Compound	Symmetry	System	Theory	Cell volume per atom [Å³/atom]	lab value
Zr3Mn2Pd	P4/mmm	-	hybrid DFT (HSE06)	16.9	-
VTa₂C	P6₃/mmc	-	DFT (r2SCAN)	14.1	-
mercury selenide	P4₂/mnm	-	PBEsol+D3(BJ)	30.5	HgSe (F-43m): volume 28.15 Å³/atom (diffraction)
CaBaSeS	P1	-	SevenNet-l3i5 (machine-learned potential)	30.0	-
Zn₃MgS₂Te₂	C2	uniaxial [100] strain of +0.8%	hybrid DFT (HSE06)	25.0	-
Al₂CuSe₄	I-42m	-	AM05	23.0	-
Ca₃SrO₄	Pm-3m	-	DFT (PBEsol)	14.4	-
chalcopyrite magnesium germanium arsenide	-	-	MACE-MPA-0 (machine-learned potential)	25.6	-
ScHfO2	P63/mmc	-	hybrid DFT (HSE06)	11.3	-
SnCdPb₂Se₄	R3m	-	DFT (r2SCAN)	27.2	-
AlIn₂Zr	I4/mmm	-	hybrid DFT (HSE06)	20.6	-
Zn₂HgMg₂S₅	I-4m2	under 1.5 GPa	DFT (PBEsol)	21.2	-
Al₈P₅Sb₃	Pm	-	DFT (r2SCAN)	23.5	-
ZnMgO₂	P-3m1	uniaxial [0001] strain of +0.5%	DFT-LDA	9.2	-
stannite silver zinc tin sulfide	-	-	BEEF-vdW	24.1	-
wurtsalt ZrZnN₂	-	-	B1WC	12.0	-